{"compound": "MnFe2Ni9", "space_group": "P4/mmm", "system": "-1% biaxial strain in the (001) plane", "method": "WC", "theoretical band gap [eV]": 0.00}
{"compound": "D023 ZrAl3", "space_group": "I4/mmm", "method": "PET-OMAD-S (machine-learned potential)", "volume [Å³ per atom]": 17.0, "observed": "volume = 17.28 Å³/atom (diffraction)"}
{"compound": "GeSi3O8", "space_group": "P3", "system": "-0.5% biaxial strain in the (0001) plane", "method": "DFT (PBE)", "volume [Å³ per atom]": 16.5}
{"compound": "beta1-K2ThF6", "method": "SevenNet-0 (machine-learned potential)", "elastic constant C44 [GPa]": 12.70, "Poisson's ratio (Hill average)": 0.318, "longitudinal speed of sound in a polycrystal [km/s]": 3.705, "transverse speed of sound in a polycrystal [km/s]": 1.915, "elastic Debye temperature [K]": 250.5}
{"compound": "Cd2CrO4", "space_group": "I4/mmm", "method": "TPSS", "magnetic moment [μB per atom]": 0.28}
{"compound": "LaPdSb2", "space_group": "P4/nmm", "method": "PET-OMat-S (machine-learned potential)", "bulk modulus [GPa]": 62}
{"compound": "YSc2N3", "space_group": "P21/m", "method": "DFT (PBE)", "volume [Å³ per atom]": 12.6}
{"compound": "NbSe2", "space_group": "P-3m1", "system": "on the lattice of NbS2", "method": "PBE+D3(BJ)", "theoretical band gap [eV]": 0.00, "observed": "unstrained NbSe2 (P63/mmc): band gap = 0 eV (a metal, no gap)"}
{"compound": "Zr2TiMoSi8", "space_group": "P2", "system": "+2% uniaxial strain along [100], other dimensions held", "method": "DFT (PBE)", "mean distance to the nearest neighbour [Å]": 2.585, "shortest distance from Si to its first shell of neighbours [Å]": 2.534, "longest distance from Si to its first shell of neighbours [Å]": 2.970}
{"compound": "Cs2PbSnI6", "space_group": "P4/mmm", "method": "DFT (PBE)", "volume [Å³ per atom]": 51.4}
{"compound": "TiSiO4", "space_group": "Cmmm", "system": "-1.5% biaxial strain in the (001) plane", "method": "r2SCAN meta-GGA", "theoretical smallest direct gap [eV]": 1.670}
{"compound": "Sn3Si3C4Ge2", "space_group": "P3m1", "system": "at 20 GPa", "method": "r2SCAN meta-GGA", "theoretical band gap [eV]": 0.00}
{"compound": "InNi3F7", "space_group": "Imma", "method": "PBE+U", "formation energy [eV per atom]": -2.18}
{"compound": "AuInMn3O8", "space_group": "Cm", "method": "DFT (PBEsol)", "magnetic moment [μB per atom]": 0.69}
{"compound": "InNaO", "space_group": "P4/mmm", "method": "DFT (PBE)", "volume [Å³ per atom]": 17.7}
{"compound": "RuSbS", "space_group": "P21/c", "system": "-0.75% uniaxial strain along [010]", "method": "HSE06@PBE", "theoretical smallest direct gap [eV]": 1.819}
{"compound": "V2MoRu", "space_group": "Fm-3m", "system": "at 1.5 GPa", "method": "WC", "lowest optical phonon at the zone centre (negative if imaginary) [cm⁻¹]": 203.3}
{"compound": "MoB", "space_group": "Cmcm", "system": "on the lattice of NiB", "method": "DFT (PBE)", "mean distance to the nearest neighbour [Å]": 1.934, "mean distance from the Mo site to its 7 nearest neighbours [Å]": 2.163}
{"compound": "InGaPAs", "space_group": "R3m", "system": "-1% biaxial strain in the (0001) plane", "method": "DFT (PBE)", "volume [Å³ per atom]": 24.7}
{"compound": "ordered In0.5Ga0.5Te", "space_group": "I222", "method": "DFT-LDA", "volume [Å³ per atom]": 28.2}
{"compound": "Co2FeAl", "space_group": "Cmmm", "method": "EAM (force field)", "volume [Å³ per atom]": 12.1}
{"compound": "Al2B3N5", "space_group": "Fmm2", "method": "rev-vdW-DF2", "lattice constant a [Å]": 6.312, "lattice constant b [Å]": 13.66, "lattice constant c [Å]": 4.811, "density [g/cm³]": 2.505, "mean distance to the nearest neighbour [Å]": 1.522}
{"compound": "CdZnO2", "space_group": "P-4m2", "method": "DFT (PBE)", "volume [Å³ per atom]": 14.4}
{"compound": "GaAl2As3", "space_group": "I-4m2", "method": "DFT (PBE)", "remark": "without LO-TO splitting", "highest zone-center phonon [cm⁻¹]": 374}
{"compound": "YAl2N3", "space_group": "Cmc21", "method": "DFT (PBE)", "hole mass (harmonic mean over directions) [m_e]": 1.291}
{"compound": "Nb2CSi", "space_group": "R-3m", "method": "SevenNet-0 (machine-learned potential)", "elastic constant C44 [GPa]": 82.13, "Poisson's ratio (Hill average)": 0.358, "longitudinal speed of sound in a polycrystal [km/s]": 6.535, "transverse speed of sound in a polycrystal [km/s]": 3.069, "elastic Debye temperature [K]": 423.5}
{"compound": "K2TaCl6", "space_group": "Fm-3m", "system": "+3% uniaxial strain along [110], other dimensions held", "method": "r2SCAN meta-GGA", "mean distance to the nearest neighbour [Å]": 2.646, "shortest distance from K to its first shell of neighbours [Å]": 3.491, "longest distance from K to its first shell of neighbours [Å]": 3.595}
{"compound": "ordered NbW0.5Mo1.5", "space_group": "Cmm2", "system": "-1% biaxial strain in the (001) plane", "method": "DFT (PBE)", "longest distance from W to its first shell of neighbours [Å]": 3.246, "strain normal to the (001) plane [%]": 1.028}
{"compound": "ScMnO3", "space_group": "R-3c", "method": "DFT (PBE)", "volume [Å³ per atom]": 10.7}
{"compound": "Zn3SSeTe", "space_group": "P3m1", "method": "PBEsol+D3", "theoretical smallest direct gap [eV]": 0.284}
{"compound": "cubic PbTiO3", "space_group": "Pm-3m", "method": "DFT (PBE)", "remark": "doubtful", "electron effective mass [electron masses]": 0.69}
{"compound": "K6ZnSe4", "space_group": "P63mc", "system": "+0.75% biaxial strain in the (0001) plane", "method": "DFT (PBE)", "electron effective mass [electron masses]": 0.28}